First-principles data

With MACE-MPA-0 (machine-learned potential), we obtain for AgCuSn₂ (No. 164) a polycrystalline shear modulus in the Voigt-Reuss-Hill approximation of 18.10 GPa, an E_Hill of 49.07 GPa, a C11 of 78.05 GPa, a C12 of 51.82 GPa, a C13 of 39.38 GPa and a C33 of 92.49 GPa. With DFT-LDA, we obtain for zinc blende AlP (No. 216) a polycrystalline shear modulus in the Voigt-Reuss-Hill approximation of 47.00 GPa, an E_Hill of 120.0 GPa, a C11 of 131.7 GPa, a C12 of 68.59 GPa and a C44 of 61.38 GPa. Calculations on In₃AlP₄ (No. 115) with PET-OMAD-S (machine-learned potential) yield a polycrystalline shear modulus in the Voigt-Reuss-Hill approximation of 33.00 GPa, an E_Hill of 85.54 GPa, a C11 of 121.1 GPa, a C12 of 34.13 GPa, a C13 of 55.59 GPa and a C33 of 96.26 GPa. Calculations on antifluorite Na₂Se with DFT (PBEsol) yield a polycrystalline shear modulus in the Voigt-Reuss-Hill approximation of 15.24 GPa, an E_Hill of 38.06 GPa, a C11 of 45.88 GPa, a C12 of 14.96 GPa and a C44 of 15.09 GPa. Calculations on alpha-Al (at 5 GPa) with PET-OMAD-S (machine-learned potential) yield a polycrystalline shear modulus in the Voigt-Reuss-Hill approximation of 45.95 GPa, an E_Hill of 120.3 GPa, a C11 of 154.4 GPa, a C12 of 80.87 GPa, a C44 of 53.34 GPa and a ν (Hill average) of 0.310. Experimentally, Al (Fm-3m) at ambient pressure has a shear modulus of 25 GPa (approximate), a Young's modulus of 70 GPa (bulk) and a Poisson's ratio of 0.34 (pure, soft). Experimentally, Al (fcc, Fm-3m) at ambient pressure has a C11 of 108 GPa (single crystal, 298 K), a C12 of 62 GPa (single crystal, 298 K) and a C44 of 28.5 GPa. With DFT (PBEsol), we obtain for Ga₃P₂Sb (No. 119) a polycrystalline shear modulus in the Voigt-Reuss-Hill approximation of 42.60 GPa, an E_Hill of 106.4 GPa, a C11 of 137.4 GPa, a C12 of 24.63 GPa and a C13 of 50.19 GPa. Calculations on cubic TiO₂ (No. 225) with DFT (PBEsol) yield a polycrystalline shear modulus in the Voigt-Reuss-Hill approximation of 87.59 GPa, an E_Hill of 237.2 GPa, a ΔE vs. anatase of 255.1 meV/atom and a ν (Hill average) of 0.354. In experiments on TiO2 (phase not stated), the Young's modulus is 283 GPa (298 K, isotropic average from single-crystal elastic constants) and the Poisson's ratio is 0.268 (single crystal). In experiments on TiO2 (rutile, P42/mnm), the shear modulus is 113.1 GPa. With PET-OMat-S (machine-learned potential), we obtain for BGaP2 (R3m) a polycrystalline shear modulus in the Voigt-Reuss-Hill approximation of 72.04 GPa, an E_Hill of 175.6 GPa, a C11 of 189.5 GPa, a C12 of 46.57 GPa, a C13 of 53.28 GPa and a C33 of 262.7 GPa. With PET-OMAD-S (machine-learned potential), we obtain for hexagonal La₂O₃ (No. 164) (at 8 GPa) (remark: doubtful: it relaxed to a cell whose proportions differ from the given one's by over 8%) a polycrystalline shear modulus in the Voigt-Reuss-Hill approximation of 92.65 GPa, an E_Hill of 196.1 GPa, a C11 of 200.1 GPa, a C12 of -50.99 GPa, a C13 of 48.29 GPa and a C33 of 203.5 GPa. Calculations on zinc blende ZnS with PET-OMAD-S (machine-learned potential) yield a polycrystalline shear modulus in the Voigt-Reuss-Hill approximation of 33.33 GPa, an E_Hill of 87.21 GPa, a C11 of 102.4 GPa, a C12 of 62.41 GPa, a C44 of 46.96 GPa and a ν (Hill average) of 0.308. Measurements on it find a shear modulus of 31.8 GPa (β, polycrystal), a Young's modulus of 74 GPa (polycrystal, CVD, treated at high temperature and pressure), a C11 of 102 GPa (sphalerite, single crystal, 298 K), a C12 of 62.7 GPa (zinc blende), a C44 of 46.2 GPa (cubic ZnS structure) and a Poisson's ratio of 0.29 (sphalerite, CVD material). Calculations on AgCuGe₂ (No. 164) with PET-OMat-S (machine-learned potential) yield a polycrystalline shear modulus in the Voigt-Reuss-Hill approximation of 18.68 GPa, an E_Hill of 51.21 GPa, a C11 of 90.43 GPa, a C12 of 62.15 GPa, a C13 of 42.30 GPa and a C33 of 119.2 GPa. Calculations on ZrMoNb2N4 (P-6m2) with PET-OMAD-S (machine-learned potential) yield a polycrystalline shear modulus in the Voigt-Reuss-Hill approximation of 148.8 GPa, an E_Hill of 380.7 GPa, a C11 of 476.7 GPa, a C12 of 191.5 GPa, a C13 of 191.4 GPa and a C33 of 487.6 GPa. Calculations on Ta2Ag (P-3m1) with PET-OMat-S (machine-learned potential) yield a polycrystalline shear modulus in the Voigt-Reuss-Hill approximation of 37.39 GPa, an E_Hill of 104.1 GPa, a C11 of 227.3 GPa, a C12 of 129.4 GPa, a C13 of 92.18 GPa and a C33 of 371.3 GPa. With PET-OMAD-S (machine-learned potential), we obtain for pyrite-type NiAs₂ a polycrystalline shear modulus in the Voigt-Reuss-Hill approximation of 53.43 GPa, an E_Hill of 139.9 GPa, a C11 of 214.6 GPa, a C12 of 76.26 GPa, a C44 of 44.92 GPa and a ν (Hill average) of 0.309. Calculations on CdZnS₂ (No. 160) with DFT (PBEsol) yield a polycrystalline shear modulus in the Voigt-Reuss-Hill approximation of 23.74 GPa, an E_Hill of 63.74 GPa, a C11 of 102.0 GPa, a C12 of 48.47 GPa and a C13 of 46.52 GPa. Calculations on zincite (ZnO) with DFT (PBEsol) yield a polycrystalline shear modulus in the Voigt-Reuss-Hill approximation of 39.45 GPa, an E_Hill of 108.7 GPa, a C11 of 203.1 GPa, a C12 of 126.7 GPa and a C13 of 111.9 GPa. Experiment gives ZnO (P63mc) a shear modulus of 44.2 GPa, a Young's modulus of 123 GPa (298 K, isotropic average from single-crystal elastic constants), a C11 of 207 GPa (hexagonal, single crystal, 293 K, ultrasonic), a C12 of 121 GPa (wurtzite) and a C13 of 104 GPa (zincite, single crystal, 298 K). Calculations on brucite MgH2O2 (P-3m1) (+1% biaxial strain in the (0001) plane) with PBE+D3(BJ) yield a polycrystalline shear modulus in the Voigt-Reuss-Hill approximation of 42.37 GPa, an E_Hill of 100.7 GPa, a C11 of 156.9 GPa, a C12 of 40.83 GPa and a C13 of 13.09 GPa. When unstrained MgH2O2 (P-3m1) is measured, the shear modulus is 35.8 GPa (Brillouin elastic constants). When unstrained MgH2O2 (brucite (CdI2-type, trigonal), P-3m1) is measured, the C12 is 44.4 GPa (single crystal, 300 K, Brillouin spectroscopy). When unstrained MgH2O2 (brucite, trigonal, P-3m1) is measured, the C11 is 156.7 GPa (single crystal, 300 K, Brillouin scattering) and the C13 is 12 GPa (single crystal, 300 K, Brillouin scattering). Calculations on YCd (No. 221) with PET-OMAD-S (machine-learned potential) yield a polycrystalline shear modulus in the Voigt-Reuss-Hill approximation of 24.02 GPa, an E_Hill of 63.29 GPa, a C11 of 72.75 GPa, a C12 of 50.39 GPa, a C44 of 39.82 GPa and a ν (Hill average) of 0.318. Calculations on 2H-SiC (ε_biax = +0.5% in the (101̄0) plane) with DFT (PBEsol) yield a polycrystalline shear modulus in the Voigt-Reuss-Hill approximation of 184.0 GPa, an E_Hill of 429.2 GPa, an E(ε) − E(0) of 0.828 meV/atom, a mean in-plane stress σ∥ (positive = tensile) of 2.727 GPa and a ν (Hill average) of 0.167. Experiment gives SiC (α, P63mc) a Young's modulus of 450 GPa (pressureless-sintered dense commercial ceramic). Experiment gives unstrained SiC (phase not stated) a shear modulus of 169 GPa (296 K, listed among synthetic fibers). Experiment gives unstrained SiC (α, P63mc) a Poisson's ratio of 0.19 (ceramic). Calculations on In2GaAlAs4 (P-42m) with DFT (PBEsol) yield a polycrystalline shear modulus in the Voigt-Reuss-Hill approximation of 32.57 GPa, an E_Hill of 83.30 GPa, a C11 of 92.19 GPa, a C12 of 47.84 GPa and a C13 of 48.19 GPa. Calculations on VNbCN (No. 156) with SevenNet-l3i5 (machine-learned potential) yield a polycrystalline shear modulus in the Voigt-Reuss-Hill approximation of 102.1 GPa, an E_Hill of 277.2 GPa, a C11 of 454.0 GPa, a C12 of 255.6 GPa, a C13 of 238.5 GPa and a C33 of 542.8 GPa. Calculations on beta-LiAg (No. 221) with PET-OMAD-S (machine-learned potential) yield a polycrystalline shear modulus in the Voigt-Reuss-Hill approximation of 14.49 GPa, an E_Hill of 39.50 GPa, a C11 of 51.88 GPa, a C12 of 46.02 GPa, a C44 of 35.48 GPa and a ν (Hill average) of 0.363. With DFT (PBEsol), we obtain for TaNbN2 (P-6m2) a polycrystalline shear modulus in the Voigt-Reuss-Hill approximation of 242.2 GPa, an E_Hill of 590.4 GPa, a C11 of 637.4 GPa, a C12 of 219.8 GPa, a C13 of 153.5 GPa and a C33 of 833.9 GPa. Calculations on rutile GeO₂ (ε_biax = -1.5% in the (001) plane) with DFT (PBEsol) yield a polycrystalline shear modulus in the Voigt-Reuss-Hill approximation of 136.2 GPa, an E_Hill of 347.5 GPa, a C11 of 328.2 GPa, a C12 of 215.2 GPa and a C13 of 185.8 GPa. When unstrained GeO2 (P42/mnm) is measured, the C13 is 187.4 GPa (single crystal, ultrasonics). When unstrained GeO2 (rutile structure, P42/mnm) is measured, the C11 is 337.2 GPa (298 K) and the C12 is 188.2 GPa (298 K). When unstrained GeO2 (rutile, P42/mnm) is measured, the shear modulus is 150.9 GPa (293 K, Hill average of single-crystal elastic constants, ultrasonic pulse). When unstrained GeO2 (tetragonal, P42/mnm) is measured, the Young's modulus is 378 GPa (isotropic average). Calculations on Ga₄P₃As (No. 115) with DFT (PBEsol) yield a polycrystalline shear modulus in the Voigt-Reuss-Hill approximation of 50.56 GPa, an E_Hill of 125.7 GPa, a C11 of 157.8 GPa, a C12 of 28.77 GPa and a C13 of 57.78 GPa. With DFT (PBEsol), we obtain for rutile SnO2 (P42/mnm) (-1% biaxial strain in the (001) plane) a polycrystalline shear modulus in the Voigt-Reuss-Hill approximation of 88.75 GPa, an E_Hill of 232.8 GPa, a C11 of 244.1 GPa, a C12 of 181.6 GPa and a C13 of 155.6 GPa. In experiments on unstrained SnO2 (P42/mnm), the shear modulus is 101.7 GPa, the Young's modulus is 263 GPa (298 K), the C11 is 261.7 GPa (single crystal), the C12 is 177.2 GPa (single crystal) and the C13 is 155.5 GPa (single crystal). With PET-OMAD-S (machine-learned potential), we obtain for rock-salt ScSe (Fm-3m) a polycrystalline shear modulus in the Voigt-Reuss-Hill approximation of 41.83 GPa, an E_Hill of 109.5 GPa, a C11 of 229.2 GPa, a C12 of 28.78 GPa, a C44 of 21.14 GPa and a ν (Hill average) of 0.309. Calculations on RhTe (No. 194) with SevenNet-0 (machine-learned potential) yield a polycrystalline shear modulus in the Voigt-Reuss-Hill approximation of 23.39 GPa, an E_Hill of 65.92 GPa, a C11 of 137.8 GPa, a C12 of 110.7 GPa, a C13 of 98.64 GPa and a C33 of 205.4 GPa. With DFT (PBEsol), we obtain for smithsonite (ZnCO₃) a polycrystalline shear modulus in the Voigt-Reuss-Hill approximation of 54.72 GPa, an E_Hill of 144.2 GPa, a C11 of 257.1 GPa, a C12 of 117.2 GPa and a C13 of 82.35 GPa. Calculations on In₂AlNAs₂ (No. 119) with DFT (PBEsol) yield a polycrystalline shear modulus in the Voigt-Reuss-Hill approximation of 34.06 GPa, an E_Hill of 89.33 GPa, a C11 of 135.6 GPa, a C12 of 41.50 GPa, a C13 of 63.42 GPa and a C33 of 104.1 GPa. Calculations on CaMg2Bi2 (P-3m1) (at 1 GPa) with PET-OMAD-S (machine-learned potential) yield a polycrystalline shear modulus in the Voigt-Reuss-Hill approximation of 25.77 GPa, an E_Hill of 63.80 GPa, a C11 of 77.94 GPa, a C12 of 28.77 GPa, a C13 of 22.61 GPa and a C33 of 64.08 GPa. With DFT (PBEsol), we obtain for LiAlGeO4 (I-4) a polycrystalline shear modulus in the Voigt-Reuss-Hill approximation of 34.31 GPa, an E_Hill of 86.56 GPa, a C11 of 81.53 GPa, a C12 of 34.10 GPa and a C13 of 57.16 GPa.